Calculations on CuAl (space group P4/mmm) with MACE-MPA-0 (machine-learned potential) (remark: doubtful: it relaxed to a cell whose proportions differ from the given one's by over 8%; without LO-TO splitting) yield a highest optical phonon frequency at Γ of 241 cm^-1. Calculations on Cd3In3P3Se2S (space group Cm) (pressure: 0.5 GPa) with SevenNet-l3i5 (machine-learned potential) (remark: without LO-TO splitting) yield a highest optical phonon frequency at Γ of 320 cm^-1. With GGA-PBEsol, we obtain for RaAu2F6 (space group Immm) (remark: without LO-TO splitting) a highest optical phonon frequency at Γ of 523 cm^-1. Calculations on BeHg4S3Te2 (space group R3m) with SevenNet-l3i5 (machine-learned potential) (remark: without LO-TO splitting) yield a highest optical phonon frequency at Γ of 449 cm^-1. With GGA-PBEsol, we obtain for RhPt2Zn (space group P4/mmm) (remark: without LO-TO splitting) a highest optical phonon frequency at Γ of 217 cm^-1. With SevenNet-0 (machine-learned potential), we obtain for V3Hg (space group Pm-3n) (remark: without LO-TO splitting) a highest optical phonon frequency at Γ of 188 cm^-1. With GGA-PBEsol, we obtain for Zr3RhPd2Al3 (space group P-62m) (remark: without LO-TO splitting) a highest optical phonon frequency at Γ of 314 cm^-1. With MACE-MPA-0 (machine-learned potential), we obtain for TiAl2 (space group Cmmm) (shear strain of +4.5% between the [100] and [001] directions) (remark: without LO-TO splitting) a highest optical phonon frequency at Γ of 357 cm^-1. Calculations on Al6PAs5 (space group P3m1) with PET-MAD-S 1.6+D3(BJ) (machine-learned potential) (remark: without LO-TO splitting) yield a highest optical phonon frequency at Γ of 447 cm^-1. With LDA, we obtain for laitakarite (Bi4Se2S) (pressure: 1.5 GPa) (remark: without LO-TO splitting) a highest optical phonon frequency at Γ of 217 cm^-1. Calculations on CaMgPH (space group R-3m) (under biaxial strain of +2% in the (11-20) plane) with HSE03 (remark: without LO-TO splitting) yield a highest optical phonon frequency at Γ of 1146 cm^-1. With HSE, we obtain for HfGe2 (space group Fddd) (at the lattice parameters of TiGe2) (remark: without LO-TO splitting) a highest optical phonon frequency at Γ of 302 cm^-1. With GGA-PBEsol, we obtain for Ca2AuN (space group R3m) (remark: without LO-TO splitting) a highest optical phonon frequency at Γ of 404 cm^-1. Calculations on Rb2Li2TeSe (space group Imma) with GGA-PBEsol (remark: without LO-TO splitting) yield a highest optical phonon frequency at Γ of 340 cm^-1. With r²SCAN, we obtain for Ge5C (space group P21) (ε_[010] = +3%, uniaxial) (remark: without LO-TO splitting) a highest optical phonon frequency at Γ of 551 cm^-1. Calculations on BaBi2Al2O7 (space group R32) (-0.75% biaxial strain in the (0001) plane) with r²SCAN (remark: without LO-TO splitting) yield a highest optical phonon frequency at Γ of 934 cm^-1. With r2SCAN+D3(BJ), we obtain for Rb2CdGeSe4 (space group I-42m) (remark: without LO-TO splitting) a highest optical phonon frequency at Γ of 274 cm^-1. In the lab, SnS2 (P-3m1) shows a highest zone-centre phonon of 339 cm⁻¹ (single crystal, room-temperature far-infrared reflectivity). With r2SCAN+rVV10, we obtain for SnS2 (space group I4/mmm) (remark: without LO-TO splitting) a highest optical phonon frequency at Γ of 233 cm^-1. Calculations on As2Sb2S3 (space group R-3m) with LDA (remark: without LO-TO splitting) yield a highest optical phonon frequency at Γ of 275 cm^-1. Calculations on HfSi2C3 (space group Imm2) with SevenNet-0 (machine-learned potential) (remark: without LO-TO splitting) yield a highest optical phonon frequency at Γ of 776 cm^-1. With r²SCAN, we obtain for Z-phase TaCrN (space group P4/nmm) (under biaxial strain of +1% in the (100) plane) (remark: without LO-TO splitting) a highest optical phonon frequency at Γ of 580 cm^-1. Calculations on CdHgZn2Te4 (space group Amm2) with GGA-PBEsol (remark: without LO-TO splitting) yield a highest optical phonon frequency at Γ of 172 cm^-1. With EAM (force field), we obtain for TiMo2Co (space group Imm2) (remark: without LO-TO splitting) a highest optical phonon frequency at Γ of 300 cm^-1. With r²SCAN, we obtain for In4P3As (space group Pmm2) (remark: without LO-TO splitting) a highest optical phonon frequency at Γ of 331 cm^-1. Calculations on Te2Se (space group P63mc) (pressure: 6 GPa) with rVV10 (remark: without LO-TO splitting) yield a highest optical phonon frequency at Γ of 199 cm^-1. Calculations on KSrRhF6 (space group P312) with HISS (remark: without LO-TO splitting) yield a highest optical phonon frequency at Γ of 552 cm^-1. Calculations on Sn2Si7C (space group R3m) (under biaxial strain of +1.5% in the (0001) plane) with GGA-PBEsol (remark: without LO-TO splitting) yield a highest optical phonon frequency at Γ of 715 cm^-1. With GGA-PBEsol, we obtain for Mg2GaGe (space group Amm2) (remark: without LO-TO splitting) a highest optical phonon frequency at Γ of 278 cm^-1. Calculations on Sc4HfTiIr6 (space group C2/m) (under biaxial strain of -1% in the (100) plane) with PET-OMat-S (machine-learned potential) (remark: without LO-TO splitting) yield a highest optical phonon frequency at Γ of 287 cm^-1. With MACE-MPA-0 (machine-learned potential), we obtain for YSi2TaO8 (space group I-4m2) (remark: without LO-TO splitting) a highest optical phonon frequency at Γ of 1014 cm^-1. Calculations on Be3HgS3Se (space group P3m1) with SevenNet-0+D3(BJ) (machine-learned potential) (remark: without LO-TO splitting) yield a highest optical phonon frequency at Γ of 647 cm^-1. With rVV10, we obtain for Y2SSe2 (space group R-3m) (at the lattice parameters of Bi2SSe2) (remark: without LO-TO splitting) a highest optical phonon frequency at Γ of 241 cm^-1.